Calculated properties

NaAg3Li4S4 (P-43m), +2% biaxial strain in (001), no Poisson relaxation by PBE => ⟨dNN⟩ 2.644 angstrom, minimum distance from Li to its nearest neighbors 2.616 angstrom, maximum first-shell bond length around lithium 2.672 angstrom
CdZn3O4 (P3m1), (0001)-plane biaxial strain: +1.5% by PBEsol => theoretical min. direct gap 0.146 eV [experimental value: CdZn3O4 (alloy, P63mc): band gap = 2.46 eV (film, near-band-edge luminescence)]
PbGe4STe4 (R3m) by HSE06 => theoretical VBM–CBM gap 1.1 eV
vacancy-ordered double perovskite K2TiCl6 by PBEsol => ΔHf -1.8 eV atom⁻¹ [experimental value: formation enthalpy = -1761 kJ/mol (powder, 298.15 K, National Bureau of Standards evaluation of thermochemical measurements)]
HfZrNi6 (P-6m2) by PBEsol => V/N 13 Å³/atom
AuAlO2 (P3m1) by PBEsol => V/N 13 Å³/atom
dyscrasite (Ag3Sb) (Pmm2) by PET-OMat-S (machine-learned potential) => bulk modulus B 68 GPa
VTiTaC3 (I4mm), (001)-plane biaxial strain: +1.6% by PET-OMat-S (machine-learned potential) => V/N 10 Å³/atom
B2 TiCo by LDA => total magnetic moment per atom 0.0 μB/atom
Rb2MnTe2 (Ibam) by PBE => largest local spin magnetic moment μ_spin 4.821 μB
rocksalt BN by GW (G0W0 from PBE) => theoretical VBM–CBM gap 1.5 eV [experimental value: BN (hexagonal, P63/mmc): band gap = 5.96 eV (indirect)]
InTe, sheet by HSE06@PBE => theoretical min. direct gap 1.957 eV
NaYGe2O6 (P4/mmm) by revPBE => theoretical min. direct gap 1.863 eV
Ni (Fm-3m) by LDA => mean density of states in a window of roughly ±0.2 eV centred on EF 1.594 states/eV per atom, average electron speed at the Fermi level 2.979 10⁵ m/s, spin polarization near the Fermi level -79.56 %, largest local spin magnetic moment μ_spin 0.629 μB [experimental value: ordered moment = 0.6 μB (for Ni, reduced to saturation at 0 K)]
CdVBi2 (R-3m) by PBEsol => V/N 24 Å³/atom
BePbF4 (Pnma) by HSE06@PBE => theoretical min. direct gap 6.637 eV
In2GaPAs2 (Imm2), (100)-plane biaxial strain: +0.5% by MACE-MPA-0 (machine-learned potential) (remark: without LO-TO splitting) => highest optical phonon frequency at Γ 305 cm^-1
KBiNb2O6 (P4/mmm) by PBE => a 4.036 angstrom, lattice constant c 8.158 angstrom, crystal density 6.622 g/cc, ⟨dNN⟩ 2.184 angstrom, minimum distance from Bi to its nearest neighbors 2.849 angstrom, maximum first-shell bond length around bismuth 2.854 angstrom
ScTi6Sn6 (P6/mmm) by r2SCAN (remark: doubtful: it includes the strain energy of another functional's geometry) => ΔHf -0.4 eV atom⁻¹
LaGa2 (P6/mmm), (0001)-plane biaxial strain: -1.5% by PET-OMat-S (machine-learned potential) => V/N 24 Å³/atom [experimental value: unstrained LaGa2 (P6/mmm): volume = 23.71 Å³/atom (diffraction)]
Ga2NAs (P-4m2) by PBE => crystal density 5.579 g/cc, ⟨dNN⟩ 2.195 angstrom, a 3.675 angstrom, lattice constant c 10.07 angstrom, ⟨dNN⟩ (N site, 4-fold coordination) 2.078 angstrom
tetragonal SrNbO3 by PBEsol => V/N 13 Å³/atom [experimental value: SrNbO3 (Pnma): volume = 13.07 Å³/atom (diffraction)]
CsCl-type OsSi by PBE (remark: doubtful) => mean density of states in a window of roughly ±0.2 eV centred on EF 0.152 states/eV per atom
Ba4Ta2O9 (P63/m), -2.4% biaxial strain in the (0001) plane by PBEsol => energy relative to the unstrained structure 9.636 meV/atom, avg. in-plane stress (+ = tension) -3.778 GPa
CoSnF6 (Fm-3m) by r2SCAN => ΔHf -2.5 eV atom⁻¹
LiCdF3 (Pm-3m) by PBEsol => crystal density 3.548 g/cc, ⟨dNN⟩ 2.357 angstrom, a 4.354 angstrom, ⟨dNN⟩ (Li site, 12-fold coordination) 3.079 angstrom
Ba2ZrPbO6 (P4/mmm) by vdW-DF-C09 (remark: doubtful) => mh* (harmonic average over directions) 1.206 m₀
CuGa2SiN4 (P-6m2) by MACE-MPA-0 (machine-learned potential) => ΔHf -0.2 eV atom⁻¹
Pd3Ni3Zn2N2 (P4mm) by PBE => a 3.978 angstrom, lattice constant c 7.882 angstrom, crystal density 8.707 g/cc, ⟨dNN⟩ 2.092 angstrom
InAl6Sb7 (R3m) by RPBE => mh* (harmonic average over directions) 0.181 m₀
SnSi3 (P-4m2) by PBE0@PBE => theoretical VBM–CBM gap 1.3 eV
ScVSi2 (Pmma) by MACE-MPA-0 (machine-learned potential) => min. optical phonon freq. at Γ (imag. as negative) 71.32 cm^-1